Calculated properties

## V$_4$Ni in C2/m, -1.5% biaxial strain in the (001) plane
MEAM (force field) results
lowest optical phonon frequency at Γ (imaginary shown as negative): 142.4 cm-1

## NaInSi in P4/nmm
WC results
ΔH$_f$: 0.04 eV/atom

## Zn6Ta3VO16 in Cm
PBEsol results
V/N: 11.8 Å^3/atom

## SrScInSnO6 in R3
evGW0@r²SCAN results
calculated bandgap: 4.51 eV

## zirconium dioxide (ZrO$_2$) in P4$_2$/nmc
rigid-ion Morse (force field) results
remark: doubtful
V/N: 11.0 Å^3/atom
experimental value: volume 11.13 Å³/atom (diffraction)

## ScRhPtSn in I$\bar{4}$m2
HSE06 results
remark: without LO-TO splitting
highest phonon wavenumber at q = 0 (without LO–TO splitting): 275 cm-1

## tetragonal perovskite SnTiO$_3$ in P4mm
r2SCAN results
remark: doubtful: two programs disagree under PBEsol
static dielectric constant: 57.3

## LiLa2NbO6 in P21/c
LDA results
remark: doubtful
directionally averaged hole effective mass (harmonic mean): 1.438 m0

## AuIn$_3$P$_2$Se$_2$ in P$\bar{4}$m2
LDA results
remark: without LO-TO splitting
highest phonon wavenumber at q = 0 (without LO–TO splitting): 323 cm-1

## AuBiS$_2$ in R$\bar{3}$m, -1.5% biaxial strain in the (0001) plane
N12 results
E$_{strained}$ − E$_{unstrained}$: 2.307 meV atom⁻¹
avg. in-plane stress (+ = tension): -0.741 GPa

## CdPb$_5$S$_2$Se$_4$ in P1
HISS+SOC results
calculated smallest direct gap: 0.811 eV

## O1-nickel dioxide in P$\bar{3}$m1
LDA results
remark: doubtful: it relaxed to a cell whose proportions differ from the given one's by over 8%; without LO-TO splitting
highest phonon wavenumber at q = 0 (without LO–TO splitting): 667 cm-1

## Li$_4$AgCl$_5$ in R3m, -2% uniaxial strain along [1-100]
r2SCAN results
remark: without LO-TO splitting
highest phonon wavenumber at q = 0 (without LO–TO splitting): 430 cm-1

## Sn$_5$GeSi$_4$C$_2$ in Cm, -2% biaxial strain in the (001) plane
PET-MAD-S 1.6 (machine-learned potential) results
remark: without LO-TO splitting
highest phonon wavenumber at q = 0 (without LO–TO splitting): 812 cm-1

## CdZn$_4$Se$_4$Te in Imm2, at 1 GPa
HSE06 results
V/N: 24.9 Å^3/atom

## Pt2AuCu in P4/mmm
PBEsol results
density of electronic states g(E) within roughly 0.2 eV on either side of the Fermi level: 0.912 states/eV per atom
average Fermi velocity: 4.008 10⁵ m/s
modulus of rigidity (Hill average): 49.00 GPa
Young's modulus E in the Hill approximation: 137.1 GPa
elastic stiffness constant C$_{11}$: 267.6 GPa
elastic stiffness constant C$_{12}$: 223.6 GPa

## HfWS$_2$Te$_2$ in P3m1
r²SCAN+rVV10 results
theoretical density: 7.969 g cm⁻³
nearest-neighbor distance averaged over all atoms: 2.590 Å
cell parameter a: 3.508 Å
unit-cell parameter c: 13.33 Å
mean bond length between the Hf site and its 3 nearest neighbours: 2.493 Å

## MoNiCu in I4mm
HSE06 results
ΔH$_f$: 0.20 eV/atom

## NaCl-type cesium fluoride, +1.5% biaxial strain in the (001) plane
r²SCAN+SOC results
electron band mass: 0.42 m0

## Lu$_2$NO in R$\bar{3}$m
HSE06 results
V/N: 13.1 Å^3/atom

## IrB in P-6m2
LDA results
density of electronic states g(E) within roughly 0.2 eV on either side of the Fermi level: 0.405 states/eV per atom
average Fermi velocity: 4.417 10⁵ m/s

## InRh2NiC in P4/mmm
PBEsol results
remark: without LO-TO splitting
highest phonon wavenumber at q = 0 (without LO–TO splitting): 463 cm-1

## nitrogen (N) in P6$_3$/mmc
rev-vdW-DF2 results
remark: without LO-TO splitting
highest phonon wavenumber at q = 0 (without LO–TO splitting): 2367 cm-1
experimental value: N2 (Pa-3): highest zone-centre phonon 2328 cm⁻¹ (Raman)

## Ti$_3$Ru$_4$Cu in R$\bar{3}$m
PET-MAD-S 1.6 (machine-learned potential) results
lowest optical phonon frequency at Γ (imaginary shown as negative): 129.8 cm-1